AgAuIn2Te4 (P21) | r²SCAN+rVV10 | crystallographic density D_x: 6.56 g/cm^3 | E_coh per atom: 3.06 eV atom⁻¹
orthorhombic Rb3IO5 (Cmcm) | r2SCAN | average volume per atom: 19.4 Å³ per atom
orthorhombic Fe4CuLi3O12 (Immm) | r2SCAN | crystallographic density D_x: 4.67 g/cm^3 | decomposition energy (negative if stable): 87 meV per atom | E_coh per atom: 4.45 eV atom⁻¹ | DOS(E_F): 0.16 per eV per atom
hexagonal Ga2Pd3La (P6/mmm) | r2SCAN | crystallographic density D_x: 9.04 g/cm^3 | decomposition energy (negative if stable): 9 meV per atom | E_coh per atom: 4.49 eV atom⁻¹ | DOS(E_F): 0.46 per eV per atom
rhombohedral La2TeF4 (R-3m) | r²SCAN+rVV10 | average volume per atom: 17.9 Å³ per atom
hexagonal SnPt2Gd (P63/mmc) | PBE | average volume per atom: 20.9 Å³ per atom [experiment: volume 20.15 Å³/atom (diffraction)]
D03 Fe3Si | PBE | formation enthalpy: -0.32 eV atom⁻¹ [experiment: formation enthalpy -80.39 kJ/mol (298 K, calorimetry by Körber and Oelsen)]
SrCd4 (I4/mmm) | r2SCAN | average volume per atom: 25.6 Å³ per atom
monoclinic Ga2B3P5O20 (C2), gap: HSE06, wavelength: 589, thickness: 500 | r²SCAN with independent particles and HSE06's gap | polarization anisotropy of the absorption onset: 0.35 eV | absorption coefficient at 589 nm: 0.00 per μm | ε_∞ (IPA): 2.43 | Abbe number: 89.2
orthorhombic Cr2LiO4 (Imma) | r²SCAN+U | theoretical smallest direct gap: 1.73 eV
tetragonal MoFeO4 (I41md) | r²SCAN+U | largest atom-resolved magnetic moment: 3.97 Bohr magnetons | lowest energy among non-FM spin configurations, referenced to FM: -105 meV per magnetic atom
orthorhombic CuLuBaSeS2 (Cmcm) | HSE06 | total magnetic moment per atom: 0.00 Bohr magnetons per atom